First-principles data

rhombohedral ScCl3 (R-3, No. 148) | vdW-DF-cx | volume 26.1 Å³ per atom [observed: volume 26.11 Å³/atom (293 K, diffraction)]
scheelite SrWO4 (I41/a) | r2SCAN+D4 | volume 14.6 Å³ per atom
orthorhombic CrAs (Pnma, No. 62) | revPBE | bulk modulus 78 GPa
rhombohedral PtTe (R-3m, No. 166) | MS2 | lattice constant a 3.956 Å | lattice constant c 19.865 Å [observed: a = 3.958, c = 19.819 Å (295 K, powder X-ray diffraction)]